Crystal & Space group & System & Theory & Remark & Result & experiment \\
\hline
LiCrS$_2$ & C2/m & -0.5% [001] uniaxial strain & MACE-MPA-0 (machine-learned potential) & - & volume per atom 16.0 Å3/atom & unstrained LiCrS2 (P-3m1): volume 15.57 Å³/atom (diffraction) \\
VOF$_3$ & Pnc2 & (100) biaxial strain, ε = -1.5% & PBE+D3(BJ) & doubtful & electron effective mass m* 5.14 m_0 & - \\
Sn$_3$Pb$_3$C$_4$Ge$_2$ & P3m1 & at a pressure of 4.5 GPa & DFT-LDA & - & electronic DOS in a window of about ±0.4 eV centered on the Fermi energy 0.192 states/eV per atom & - \\
SrSe & Fm-3m & +3.6% shear strain between [001] and [110] & GW (G₀W₀@PBE) & - & calculated direct gap E$_g$,dir 3.936 eV & unstrained SrSe (Fm-3m): smallest direct gap 4.47 eV (single crystal, optical spectra) \\
ordered Cd$_{0.5}$Zn$_{0.5}$O & R$\bar{3}$m & at a pressure of 12 GPa & PET-OMat-S (machine-learned potential) & - & volume per atom 11.1 Å3/atom & - \\
CaCu5-type LaCo$_5$ & - & - & GGA-PBEsol & - & electronic DOS in a window of about ±0.2 eV centered on the Fermi energy 1.589 states/eV per atom; spin polarization near E$_F$ -79.93 %; highest spin magnetic moment among all atomic sites 1.450 μB & ordered moment 1.6 μB (for Co, 293 K, time-of-flight neutron powder diffraction) \\
rock-salt SnS & Fm-3m & - & GGA-PBEsol & - & formation enthalpy -0.46 eV atom⁻¹ & SnS (Pnma): formation enthalpy -100 kJ/mol (298 K) \\
ScInGa$_2$O$_6$ & R3 & - & GGA-PBE & - & electron effective mass m* 0.29 m_0 & - \\
HfHgGa & P-6m2 & - & PW91 & - & electronic DOS in a window of about ±0.4 eV centered on the Fermi energy 0.438 states/eV per atom & - \\
WAl & P$\bar{6}$m2 & cell parameters taken from TiAl & GGA-PBE & - & lowest ω$_{opt}$(Γ) (< 0 if imaginary) 152.3 1/cm & - \\
ZrTaCu$_2$ & Pmma & - & PET-OMat-S (machine-learned potential) & without LO-TO splitting & top zone-centre optical mode 260 1/cm & - \\
cubic NaNbO$_3$ & - & - & WC & - & volume per atom 12.2 Å3/atom & volume 12.24 Å³/atom (diffraction) \\
Ba$_2$OI$_2$ & Ibam & - & vdW-DF-cx & - & formation enthalpy -2.68 eV atom⁻¹ & - \\
Ti3Sn & Pm-3m & -1.5% uniaxial strain along [001] & SevenNet-l3i5 (machine-learned potential) & - & volume per atom 18.1 Å3/atom & - \\
ordered Ge$_{1.25}$Si$_{0.75}$C & Pm & - & PBE+rVV10L & - & calculated E$_g$ 0.00 eV & - \\
beta-Gd$_2$B$_4$O$_9$ & - & - & PBE+U & - & volume per atom 9.7 Å3/atom & - \\